Calculated properties

crystal; space group; method; result; measured
Pd₄Pt₅Zn₄; I4/m, tetragonal; r2SCAN; "modulus of elasticity in shear 57.7 GPa; E-modulus 158 GPa; lateral contraction ratio ν 0.37; density 14.6 g/cm3; bulk modulus under hydrostatic loading 198 GPa; universal anisotropic index 1.1"; -
Ru₃Sn₇; Im3̄m, cubic; r2SCAN; "modulus of elasticity in shear 34.0 GPa; E-modulus 93.2 GPa; lateral contraction ratio ν 0.37; density 9.08 g/cm3; bulk modulus under hydrostatic loading 120 GPa; universal anisotropic index 1.4"; bulk modulus 118.1 GPa (powder, synchrotron X-ray diffraction in a diamond anvil cell below 8 GPa)
CaZnH₄; Cmcm, orthorhombic; r2SCAN; "c-axis hole effective mass 0.47 m_0; b-axis hole mass mh,b 0.81 m_0; hole mass along the a-axis 2.6 m_0"; -
SrBiF₅; C2/c, monoclinic; r2SCAN; "EFG Vzz (Sr) 3.74 ×10²¹ V/m²; strontium electric field gradient (EFG) asymmetry parameter 0.33; magnitude of CQ(Sr) 27.6 MHz; highest ν_NQR(Sr) 4.56 MHz; EFG Vzz (Bi) 8.55 ×10²¹ V/m²; bismuth electric field gradient (EFG) asymmetry parameter 0.10"; -
Na2Ru3O8; C2/m; r2SCAN; magnetic moment per atom 0.00 μ_B/atom; -
CaFeOSe; Cmc2₁, orthorhombic; r2SCAN; "electron density-of-states effective mass 4.9 m_0; effective conduction band density of states (300 K) 2.7e+20 per cm³; gap to the next-higher conduction band in the same spin channel 0.19 eV; hole eff. mass 25 m_0; hole density-of-states effective mass 26 m_0; effective density of states for holes at T = 300 K 3.4e+21 per cm³"; -
BaIrCuZn; R3m; r2SCAN; "average volume of barium atoms by Bader partitioning 29.3 Å3; average volume of iridium atoms by Bader partitioning 27.2 Å3; average volume of copper atoms by Bader partitioning 17.2 Å3; average volume of zinc atoms by Bader partitioning 17.1 Å3"; -
K2IF; P4/nmm; r²SCAN+rVV10; electron band mass 0.41 m_0; -
Na₂Co(PO₄)F; Pbcn, orthorhombic; r²SCAN+U; average spin moment per Co atom including induced moments 3 Bohr magnetons; -
Pt₂TiS₆; C2/m, monoclinic; r²SCAN+rVV10 shifted to the HSE06 gap; "n (E ∥ b, λ = 589 nm) 2.84; refractive index for 589 nm light polarised at an angle of 13° to the a-axis 3.49; 589 nm refractive index for polarization 39° off the c-axis 4.63"; -
C12H19NO6; P21; r²SCAN+rVV10; atomic volume 8.2 Å³ per atom; -
CaPa₂F₁₁; Ibam, orthorhombic; r2SCAN; atomic volume 17.3 Å³ per atom; -
C₁₅H₁₁BF₂N₂; C2/c, monoclinic; r²SCAN+rVV10; "average volume of carbon atoms by Bader partitioning 11.0 Å3; average volume of hydrogen atoms by Bader partitioning 6.4 Å3; average volume of boron atoms by Bader partitioning 1.2 Å3; average volume of nitrogen atoms by Bader partitioning 12.5 Å3; average volume of fluorine atoms by Bader partitioning 17.3 Å3"; -
YCuMnTe₃; Cmcm, orthorhombic; r²SCAN+rVV10; "hole mass along the a-axis 0.21 m_0; c-axis hole effective mass 1.2 m_0; b-axis hole mass mh,b 17 m_0"; -
Na₃RhO₄; P2/c, monoclinic; r2SCAN; "mean Bader effective charge QB of Na 0.86 e; mean Bader effective charge QB of Rh 1.74 e; mean Bader effective charge QB of O -1.08 e"; -
Fe5Rh; Cmmm; r2SCAN; on-site magnetic moment m_Rh 0.92 Bohr magnetons; -
Ni₃P₂Se₈; P3̄m1, trigonal; r²SCAN+rVV10; calculated band gap Eg 0.55 eV; -
Ge4Se9; Pca21; r²SCAN+rVV10; "E_above_hull 6 meV per atom; E_coh per atom 3.39 eV atom⁻¹; density 4.38 g/cm3"; -
K₃Pu₂TiS₆; C2/m, monoclinic; r2SCAN; "b-axis hole mass mh,b 4.7 m_0; hole mass along the a-axis 5.8 m_0"; -
CdTh(AsO₄)₂; I4̄m2, tetragonal; r2SCAN; heat of formation -2.13 eV atom⁻¹; -
RbIn₅S₈; C2/m, monoclinic; r2SCAN; "Rb 4p orbital occupancy per atom 6.0; centroid of the occupied Rb 4p PDOS (E_VBM = 0) -10.28 eV; In 5s orbital occupancy per atom 0.9; centroid of the occupied In 5s PDOS (E_VBM = 0) -5.55 eV; In 5p orbital occupancy per atom 1.5; S 3p orbital occupancy per atom 4.7"; -
FePtP; P4/nmm, tetragonal; r2SCAN; magnetic moment per atom 0.00 μ_B/atom; -
Ta2MoB2; P4/mbm; r2SCAN; "interband contribution to ε2 at 3 eV 21; interband contribution to ε2 at 5 eV 14"; -
Fe₂O(SO₄)₂; C2/m, monoclinic; r²SCAN+U; "modulus of elasticity in shear 35.8 GPa; E-modulus 88.7 GPa; lateral contraction ratio ν 0.24; density 3.42 g/cm3; bulk modulus under hydrostatic loading 37.1 GPa; universal anisotropic index 2.8"; -